DFT results

Within vdW-DF, a film with its surfaces parallel to the (111) planes of In2La6N (about 12 Å thick (on the ordered crystal's own axes)) is found to have a work function φ of 2.2 eV.
Bromine substituting for sulfur in tolovkite (IrSSb) (No. 198) (1 in 8) was studied in DSH, where its computed HOMO-LUMO gap equals 0.000 eV.
Within HSE06+D3(BJ), bismuth substituting for tin (next to 3 S and 3 Se) in trigonal S2Se4Sn2Zr (No. 156) (1 in 8) (remark: doubtful: it includes the strain energy of another functional's geometry) is found to have an energy of substitution of 1.4 eV.
The (110) surface plane of monoclinic GeN2Sr6 (No. 12) (9.5 Å film) was studied in HSE12s (remark: doubtful: it includes the strain energy of another functional's geometry), where its surface energy equals 0.4 J/m2.
rhombohedral KPrS2 (No. 166) was studied in MS0, where its net magnetization equals 0.5 μB per atom.
The (100) surface plane of tetragonal GaPd2SiSr (No. 129) (4.3 Å film) was studied in HSE03, where its work function φ equals 3.4 eV.
monoclinic Cu4Hg2SSeSn2Te6 (No. 8) was studied in MACE-MPA-0 (machine-learned potential), where its E_f equals -0.2 eV atom⁻¹.
Within r²SCAN+SOC, Bi substituting for Tl in TlTe (C2/c) (1 in 16) (remark: doubtful: it includes the strain energy of another functional's geometry) is found to have an energy of substitution of 0.5 eV.
Within PET-OMAD-S (machine-learned potential), rhombohedral AlAsIn5P5 (No. 146) is found to have an E_f of -0.2 eV atom⁻¹.
orthorhombic Mo2Nb3Si2V (No. 25) was studied in GGA-PBEsol, where its N(E) within ~0.4 eV of E_F equals 0.707 states/eV per atom, its VRH shear modulus G equals 118.3 GPa, its VRH Young's modulus equals 301.4 GPa, its largest normal-mode wavenumber at the simulation cell's Brillouin-zone center equals 335.6 cm-1, its ΔE_mix vs. P42/mmc V2MoSi and P42/mmc Nb2MoSi equals 15.45 meV atom⁻¹ and its ν (Hill average) equals 0.273.
Within HSE06+D3(BJ), an ultrathin sheet of monoclinic Se6TiV2 (No. 12) (2 layers) is found to have a computed band gap E_g of 0.0 eV.
The (11-20) surface of Ca4N2ClI (R-3m) (5.5 Å film) was studied in r²SCAN+SOC (remark: doubtful: it includes the strain energy of another functional's geometry), where its surface energy equals 0.9 J/m2.
Within HSE06, the (0001) surface of Rb2HfCl6 (R-3) (11.6 Å film) (remark: doubtful: it includes the strain energy of another functional's geometry) is found to have a surface energy of 0.0 J/m2.
Within r²SCAN, a sheet of NbSn2S4Se2 (C2/m) (2 layers) is found to have a work function φ of 5.7 eV.
Within GGA-PBEsol, the (100) surface plane of MoSi2-type AlAu2 (10.0 Å film) is found to have a surface energy of 1.4 J/m2.
The (001) surface of K2CdSnS4 (I-42m) (6.7 Å film) was studied in optB88-vdW (remark: doubtful: it includes the strain energy of another functional's geometry), where its surface energy equals 0.8 J/m2.
rhombohedral Ag2Ca4Ga (No. 166) was studied in MACE-MPA-0 (machine-learned potential), where its atomic volume equals 29 Å3/atom.
Ag substituting for Sb (site 3 of 3) in hexagonal Sb2Te (P-3m1) (16.7% Ag) was studied in r²SCAN+rVV10+SOC, where its N(E) within ~0.4 eV of E_F equals 0.506 states/eV per atom.
The (100) surface plane of orthorhombic Co7Cu (No. 44) (3.7 Å film) was studied in GGA-PBEsol, where its N(E) within ~0.2 eV of E_F equals 1.144 states/eV per atom and its largest atomic spin magnetic moment equals 1.949 μB.
Experimentally, ZrO2 (P21/c) has a band gap of 5.5 eV. Within HSEsol, monoclinic ZrO2 (P21/c) is found to have a computed width of the largest electronic gap close to E_F of 5.232 eV and a computed HOMO-LUMO gap of 5.232 eV.
Within r²SCAN+SOC, a neutral sulfur monovacancy (next to 2 Mo and 1 V) in orthorhombic Mo3S4Te4V (No. 44) (24-atom cell) is found to have a N(E) within ~0.4 eV of E_F of 0.236 states/eV per atom.
Within HSE06, rhombohedral Br6MnSnTl2 (No. 148) is found to have a computed band gap E_g of 2.7 eV.
The (010) surface plane of monoclinic Cd2S2TeZn (No. 8) (6.2 Å film) was studied in HISS+SOC, where its EA equals 3.4 eV.
Within r²SCAN+D3(BJ), tetragonal CaZn5Zr4 (No. 123) is found to have an E_f of -0.3 eV atom⁻¹.
Within r²SCAN+rVV10, Sc3CoIn (P63/mmc) (remark: doubtful: it includes the strain energy of another functional's geometry) is found to have an E_f of -0.3 eV atom⁻¹.
A neutral Nb vacancy (site 1 of 2) in TaNb5Ir2 (P-4m2) (32-atom cell, from the pure elements) was studied in r²SCAN+SOC (remark: doubtful: it includes the strain energy of another functional's geometry), where its E_form equals 3.3 eV.
Ir substituting for Hf (10-fold site) in Hf3Te2 (I4/mmm) (1 in 15) was studied in r²SCAN (remark: doubtful: it includes the strain energy of another functional's geometry), where its energy of substitution equals 0.3 eV.
Within r²SCAN, Br substituting for I in a sheet of NbO2I (12.5% Br) (remark: doubtful) is found to have an E_vac − E_VBM of 6.1 eV.
Within GGA-PBEsol, tetragonal CoPd3 (No. 123) is found to have an atomic volume of 14 Å3/atom.
Ir6Rh6Ti3Al (Fmm2) was studied in LDA, where its N(E) within ~0.4 eV of E_F equals 0.843 states/eV per atom.
Sr3CaS4 (Cmmm) was studied in DD-RSH-CAM, where its computed width of the largest electronic gap close to E_F equals 4.210 eV and its computed HOMO-LUMO gap equals 4.210 eV.
Within vdW-DF, antimony substituting for bismuth in cubic potassium bismuthide (1 in 8) (remark: doubtful: it includes the strain energy of another functional's geometry) is found to have an energy of substitution of -0.2 eV.